Computed values

1. BaSrHfSnO6 (space group F-43m), -0.75% uniaxial strain along [110]: PBEsol density ρ 7.439 g/cm³, average nearest-neighbor distance 2.215 angstrom, shortest O nearest-neighbour distance 2.047 angstrom, maximum distance from O to its first-shell neighbors 2.058 angstrom, strain averaged over the two transverse directions 0.201 %
2. Ga4Sb3As (space group Cm): revPBE calculated E_gap 0.00 eV [measured: GaAs0.25Sb0.75 (alloy, F-43m): band gap 0.68 eV (polycrystal, 300 K, optical)]
3. AlBiO4 (space group P63mc): PBE density ρ 3.144 g/cm³, average nearest-neighbor distance 1.787 angstrom, lattice parameter a 6.078 angstrom, length of lattice vector c 9.903 angstrom, ⟨d⟩ from the Bi site to its 4 NNs 1.968 angstrom
4. PtNi₃Si₄ (space group Pm), -1.5% biaxial strain in the (001) plane, other dimensions held: r2SCAN density of electronic states g(E) within roughly 0.2 eV on either side of the Fermi level 0.246 states/eV per atom
5. Y₂NiSi₃ (space group P-6m2): PBEsol E_form -0.77 eV per atom
6. HfSn₅N₈ (space group I-4): PET-OMat-S (machine-learned potential) polycrystalline shear modulus in the Voigt-Reuss-Hill approximation 39.28 GPa, Hill-averaged Young's modulus 104.2 GPa, C11 120.4 GPa, C12 88.33 GPa, C13 87.29 GPa, C33 131.2 GPa
7. LaNiCoGe₂ (space group I-4m2): PBEsol calculated E_gap 0.00 eV
8. hexagonal-diamond germanium (space group P6₃/mmc): CHGNet 0.3.0 (machine-learned potential) polycrystalline shear modulus in the Voigt-Reuss-Hill approximation 2.78 GPa, Hill-averaged Young's modulus 8.20 GPa, C11 52.02 GPa, C12 50.37 GPa, C13 47.24 GPa, C33 57.64 GPa [measured: Ge (Fd-3m): shear modulus 54.8 GPa, Young's modulus 129 GPa]
9. SnPtS₃Se (space group P3m1): r2SCAN+rVV10 min. optical phonon freq. at Γ (imag. as negative) 23.92 cm^-1
10. NiCuAl₂ (space group Cmmm): EAM (force field) atomic volume 16.5 Å^3/atom
11. InAlPSb (space group Pmm2), +1.5% shear strain between [010] and [100]: MACE-MPA-0 (machine-learned potential) (remark: without LO-TO splitting) top zone-centre optical mode 360 cm^-1
12. Ag2AuSn (space group F-43m): PBEsol density of electronic states g(E) within roughly 0.2 eV on either side of the Fermi level 0.236 states/eV per atom, Fermi velocity averaged over the Fermi surface 10.26 10⁵ m/s
13. wurtzite beryllium oxide (space group P6₃mc), +3.6% biaxial strain in the (0001) plane: PBEsol average high-frequency dielectric constant 3.142 [measured: unstrained BeO (P63mc): electronic permittivity 2.95 (square of refractive index)]
14. K₂SrH₂Br₂ (space group P4/mmm), at 8 GPa: r2SCAN+D3(BJ) ΔV/V0 -26.11 %
15. NbVO₅ (space group Cm): B3LYP calculated E_gap 3.32 eV
16. trigonal Se (space group P3221): r2SCAN+D3(BJ) atomic volume 27.0 Å^3/atom [measured: volume 26.10 Å³/atom (diffraction)]